Computed values

Experiment gives MnTe (P63/mmc) a volume of 25.70 Å³/atom (300 K, diffraction). alpha-manganese telluride was studied in r2SCAN+rVV10, where its volume equals 24 Å³/atom. Within DFT (r2SCAN), trigonal Y₃Mg₂Ga [P-3m1, no. 164] is found to have a volume of 26 Å³/atom. Mg8Rh2Ga [C2/m] was studied in DFT (r2SCAN), where its volume equals 18 Å³/atom. monoclinic Y₃Ge₂Si₂ [C2/m, no. 12] was studied in DFT (r2SCAN), where its volume equals 21 Å³/atom. orthorhombic La₃Ir₂Ga₃ [Cmcm, no. 63] was studied in DFT (r2SCAN), where its volume equals 23 Å³/atom. Within DFT (r2SCAN), orthorhombic Zr₁₁Ni₄Au₉ [Cmmm, no. 65] is found to have a volume of 18 Å³/atom. Within DFT (r2SCAN), rhombohedral CrAl₅ [R-3c, no. 167] is found to have a volume of 15 Å³/atom. Within r2SCAN+rVV10, Sr3BiP [P21/c] is found to have a volume of 35 Å³/atom. Within DFT (r2SCAN), orthorhombic La₆GaAl₂ [Immm, no. 71] is found to have a volume of 32 Å³/atom. rhombohedral Cs₄Y₃UTe₈ [R-3m, no. 166] was studied in r2SCAN+rVV10, where its volume equals 40 Å³/atom. cubic MgRu₂Si [Fm-3m, no. 225] was studied in DFT (r2SCAN), where its volume equals 13 Å³/atom. Within DFT (r2SCAN), monoclinic MgZn₁₁Ga [C2/m, no. 12] is found to have a volume of 15 Å³/atom. Within DFT (r2SCAN), hexagonal TbPdIn [P-62m, no. 189] is found to have a volume of 22 Å³/atom. trigonal KInZrBr₆ [P-31c, no. 163] was studied in r2SCAN+rVV10, where its volume equals 36 Å³/atom. Within DFT (r2SCAN), monoclinic Sr₄Ir₂Ga₃ [C2/m, no. 12] is found to have a volume of 27 Å³/atom. Within r2SCAN+U, BiCrBO5 [C2/c] is found to have a volume of 10 Å³/atom.